crystal & symmetry & system & method & remark & result & measured \\
\hline
Li2PdCu & Immm & - & r2SCAN & - & magnetic moment 0.0 μB/atom & - \\
Mg2Li4CS2 & P-3m1 & - & r²SCAN+rVV10 & - & density 1.96 g/cm³; energy above competing phases 109 meV/atom; cohesive energy 3.56 eV/atom & - \\
Rh3ThC & Pm-3m & - & r2SCAN & - & density 12.02 g/cm³; energy above competing phases 226 meV/atom; cohesive energy 6.42 eV/atom; states at Fermi level 1.08 per eV per atom & - \\
LiLuPd2 & P4/mmm & - & r2SCAN & - & formation energy -0.7 eV/atom & - \\
InPbBSe4 & I-4 & - & r²SCAN with spin-orbit coupling & - & spin splitting at the conduction edge in r2SCAN 835 meV; share of the valence edge's spins on one axis in r2SCAN 75 %; spin splitting at the valence edge in r2SCAN 11 meV; Rashba coefficient of the valence edge in r2SCAN 0.26 eV Å; valley splitting of the valence edge in r2SCAN 0.000 meV & - \\
RbTl3Te2O6 & C2 & - & r²SCAN+rVV10 & - & density 7.10 g/cm³; energy above competing phases 13 meV/atom; cohesive energy 3.67 eV/atom & - \\
CaCu2Cd3 & P6/mmm & - & r2SCAN & - & formation energy -0.1 eV/atom & - \\
Lu2CsF7 & Cmmm & gap: own, wavelength: 165, thickness: 500 & r²SCAN with independent particles and r²SCAN's gap, where absorption reaches 1 per μm & - & photon energy at which absorption reaches 1 per μm 7.24 eV & - \\
Bi2Sr3O3Te3 & R3m & - & r²SCAN+rVV10 & - & computed band gap 1.0 eV & - \\
SrBe2As2 & I4/mmm & temperature: 300, grain: 50 & Boltzmann equation in PET-MAD, on a structure that the potential relaxed and DFT didn't & - & share of the lattice thermal conductivity that is tunnelling between modes at 300 K by the Boltzmann equation in a learned potential 2 %; share of the heat-carrying phonons' scattering that is by four-phonon collisions at 300 K by the Boltzmann equation in a learned potential 15 %; free path beyond which half of the heat is carried at 300 K by the Boltzmann equation in a learned potential 16.8 nm; mean lattice thermal conductivity in grains of 50 nm at 300 K by the Boltzmann equation in a learned potential 5.34 W/(m K) & - \\
Tm3Li2PS4 & R-3m & - & r2SCAN & 4f moments left out & magnetic moment 0.0 μB/atom & - \\
Ca2Tl6N & P-3m1 & - & r²SCAN+rVV10 & - & density 9.40 g/cm³; energy above competing phases 15 meV/atom; cohesive energy 2.97 eV/atom; states at Fermi level 0.27 per eV per atom & - \\
Na2Te2O7 & Imma & - & r²SCAN+rVV10 & - & computed least direct gap 1.66 eV & - \\
post-perovskite TiCaO3 & Cmcm & - & HSE06 & without LO-TO splitting & highest zone-center phonon 767 cm-1 & - \\
MnF4 & I-42d & - & Slack's formula on r²SCAN+U's elastic constants & - & lattice thermal conductivity at 300 K by Slack's formula 0.3 W/(m K) & - \\
Sc3AlB & Pm-3m & - & PBEsol with the coupling to phonons & - & Sommerfeld coefficient γ 25.68 mJ/(mol K²) & - \\
KNa2BP2 & Pnnm & - & DD-RSH-CAM & - & computed excess of the least direct gap over the band gap by DD-RSH-CAM 0.01 eV & - \\
ZrCuCsTe3 & Cmcm & - & r2SCAN & - & density 5.62 g/cm³; energy above competing phases -28 meV/atom; cohesive energy 3.82 eV/atom & - \\
Hf2LiN3 & Cmcm & - & PBE & - & density 8.33 g/cm³; cohesive energy 6.52 eV/atom & - \\
AlMoB MAB phase & - & - & PBEsol, at 300 K with vibrations & - & volume at 300 K with vibrations by PBEsol 11.58 Å³ per atom & volume 11.61 Å³/atom (diffraction) \\
NbNaOF4 & Cc & - & r²SCAN+rVV10 & - & density 3.36 g/cm³; energy above competing phases -4 meV/atom; cohesive energy 5.31 eV/atom & - \\
Nb3Pb2TlO10 & P3m1 & - & r2SCAN & - & magnetic moment 0.0 μB/atom & - \\
Nb5BaO8 & P4/m & - & r2SCAN & - & density 6.71 g/cm³; energy above competing phases -3 meV/atom; cohesive energy 6.79 eV/atom; states at Fermi level 0.13 per eV per atom & - \\
MnH3AsO6 & P6_3 & - & r²SCAN+rVV10, at 0 K, by one route & - & spontaneous polarisation 44.7 μC/cm² & - \\
TlCN & R3m & - & r2SCAN & - & density 6.29 g/cm³; energy above competing phases 374 meV/atom; cohesive energy 4.46 eV/atom & TlCN (CsCl type, Pm-3m): density 5.96 g/cm³ \\
SnRuSe & Pmn21 & element: Sn & a learned potential, harmonic, on a structure that the potential relaxed and DFT didn't & - & lowest optical phonon at Γ (negative if imaginary) by a learned potential 82 cm⁻¹; highest phonon at Γ without the LO shift by a learned potential 287 cm⁻¹; lowest phonon among the waves that double the cell (negative if imaginary) by a learned potential 59 cm⁻¹; most imaginary phonon (negative, or 0 if there is none) by a learned potential 0 cm⁻¹; top of the phonon spectrum by a learned potential 304 cm⁻¹; mean phonon frequency by a learned potential 182 cm⁻¹ & - \\
SrLiP & P4/nmm & - & r²SCAN+rVV10 & - & density 3.23 g/cm³; energy above competing phases -67 meV/atom; cohesive energy 3.53 eV/atom & - \\
RaNaF3 & R-3c & - & r²SCAN+rVV10 & - & static dielectric constant 16 & - \\
NiZrSiH & P3m1 & - & r2SCAN & - & resistivity at 300 K 56 μΩ cm & - \\
La3Pb2Na3Se8 & C222 & - & r2SCAN & - & density 5.54 g/cm³; energy above competing phases 5 meV/atom; cohesive energy 4.24 eV/atom & - \\
HgSb2S4 & C2/m & - & r²SCAN+rVV10 & - & volume 27 Å³/atom & - \\
Li5Cu2Ge2 & P-3m1 & - & r²SCAN+rVV10, from the optical spectrum & - & plasma energy of the free electrons 4.36 eV & - \\